Simulation summary

Q: What does rev-vdW-DF2 give for AuCu2 (P-3m1) (-3% strain applied along the [0001] axis)?
A: The V/N is 13.8 Å³/atom.

Task: estimate the LDA result for ZrNbSiGe (Pmm2) (at 6 GPa).
Answer: V/N 16.2 Å³/atom

Task: estimate the SCAN result for W (Im-3m).
Answer: single-crystal elastic constant C44 139.4 GPa, VRH Poisson's ratio 0.302, longitudinal sound speed in the polycrystalline material 5.280 km s⁻¹, polycrystalline shear wave velocity 2.810 km s⁻¹ and Debye temperature from elastic constants 375.2 K
Experimentally, it has a C44 of 153 GPa (single crystal), a Poisson's ratio of 0.28 (bulk), a longitudinal speed of sound of 5410 m/s (polycrystal, drawn), a transverse speed of sound of 2.89 km/s (polycrystal, 295 K) and a Debye temperature of 388 K (calorimetric).

Q: What does PBE+D3(BJ) give for Cu4C2N3F3 (P-62m) (remark: doubtful)?
A: The lattice constant c is 8.169 Å.